crystal & space group & system & measured & theory & result \\
\hline
PtPdSi2 & P21/m & -3% biaxial strain in the (100) plane & - & DFT-r2SCAN & lattice parameter a 5.767 Å; cell length b 3.454 Å; unit cell dimension c 5.844 Å; density ρ 10.21 g cm⁻³; avg. NN distance rNN 2.420 Å; minimum distance from Pd to its nearest neighbors 2.433 Å \\
VCr7 & I4/mmm & at 6 GPa & - & DFT-r2SCAN & lattice parameter a 3.993 Å; unit cell dimension c 11.32 Å; density ρ 7.638 g cm⁻³; avg. NN distance rNN 2.441 Å \\
BaGa2Se4 & Cccm & +1.5% biaxial strain in the (010) plane & unstrained BaGa2Se4 (SrAl2Se4 type, Cccm): density 4.78 g/cm³ (directly measured density) & DFT-r2SCAN & lattice parameter a 6.396 Å; cell length b 11.28 Å; unit cell dimension c 11.63 Å; density ρ 4.691 g cm⁻³; avg. NN distance rNN 2.563 Å; minimum distance from Ba to its nearest neighbors 3.413 Å \\
Cr4BC & I422 & - & - & DFT-r2SCAN & lattice parameter a 5.030 Å; unit cell dimension c 4.264 Å; density ρ 7.104 g cm⁻³; avg. NN distance rNN 2.147 Å; minimum distance from Cr to its nearest neighbors 2.154 Å; longest Cr bond length in the first coordination shell 2.720 Å \\
GeCu2O4 & C2/c & -1.5% biaxial strain in the (110) plane & - & DFT-HSE06 & lattice parameter a 5.557 Å; unit cell dimension c 9.738 Å; density ρ 5.828 g cm⁻³; avg. NN distance rNN 1.809 Å; minimum distance from Cu to its nearest neighbors 1.926 Å; longest Cu bond length in the first coordination shell 1.954 Å \\
NbMoWReSe8 & Pmm2 & +0.75% biaxial strain in the (010) plane & - & r²SCAN+D3(BJ) & lattice parameter a 3.387 Å; cell length b 12.64 Å; unit cell dimension c 5.827 Å; density ρ 7.924 g cm⁻³; avg. NN distance rNN 2.529 Å; minimum distance from Se to its nearest neighbors 2.506 Å \\
A7 P & R-3m & - & P (yellow (white) phosphorus, I-43m): density 1.82 g/cm³ (293 K) & r²SCAN+D3(BJ) & lattice parameter a 3.440 Å; unit cell dimension c 9.044 Å; density ρ 3.330 g cm⁻³; avg. NN distance rNN 2.287 Å; minimum distance from P to its nearest neighbors 2.287 Å; longest P bond length in the first coordination shell 2.287 Å \\
C13H16Ru & P212121 & - & a = 7.83, b = 11.043, c = 12.354 Å (150 K, diffraction, on the paper's own axes) & HSE06+D3 & lattice parameter a 7.761 Å; cell length b 10.95 Å; unit cell dimension c 12.17 Å; density ρ 1.756 g cm⁻³; avg. NN distance rNN 1.132 Å; minimum distance from C to its nearest neighbors 1.080 Å \\
Ca3Mg2Au2P4 & P-3m1 & - & - & DFT-r2SCAN & lattice parameter a 4.250 Å; unit cell dimension c 14.91 Å; density ρ 4.889 g cm⁻³; avg. NN distance rNN 2.665 Å; minimum distance from P to its nearest neighbors 2.454 Å; longest P bond length in the first coordination shell 3.031 Å \\
Zn3Hg3Se5Te & C2/m & - & - & DFT-r2SCAN & lattice parameter a 12.97 Å; cell length b 5.596 Å; unit cell dimension c 8.069 Å; density ρ 7.936 g cm⁻³; avg. NN distance rNN 2.609 Å; conventional unit cell angle β 109.4 ° \\
SrNb2O6 & P-31m & - & SrNb2O6 (monoclinic, P21/c): density 5.11 g/cm³ (298 K) & DFT-HSE06 & lattice parameter a 5.291 Å; unit cell dimension c 5.337 Å; density ρ 4.740 g cm⁻³; avg. NN distance rNN 2.042 Å; minimum distance from Nb to its nearest neighbors 1.976 Å; longest Nb bond length in the first coordination shell 1.976 Å \\
In3AlGaPAs4 & C2 & - & - & DFT-HSE06 & lattice parameter a 5.867 Å; cell length b 29.54 Å; unit cell dimension c 5.867 Å; density ρ 5.042 g cm⁻³; avg. NN distance rNN 2.514 Å; conventional unit cell angle β 90.14 ° \\
SiS & Cmc21 & +1.5% uniaxial strain along [100] & unstrained SiS (phase not stated): density 1.853 g/cm³ (288 K) & rVV10 & lattice parameter a 3.408 Å; cell length b 13.28 Å; unit cell dimension c 3.972 Å; density ρ 2.222 g cm⁻³; avg. NN distance rNN 2.190 Å; minimum distance from S to its nearest neighbors 2.190 Å \\
Co4N & Pm-3m & - & a = 3.738 Å & DFT-r2SCAN & lattice parameter a 3.708 Å; density ρ 8.131 g cm⁻³; avg. NN distance rNN 2.008 Å \\
Y6As2SbBi3 & C2/m & at 1 GPa & - & DFT-r2SCAN & lattice parameter a 18.84 Å; cell length b 4.304 Å; unit cell dimension c 8.664 Å; density ρ 6.965 g cm⁻³; avg. NN distance rNN 2.984 Å; minimum distance from Sb to its nearest neighbors 3.041 Å \\
Eu5W2B6 & R-3m & - & - & PBE+U & lattice parameter a 5.590 Å; unit cell dimension c 28.18 Å \\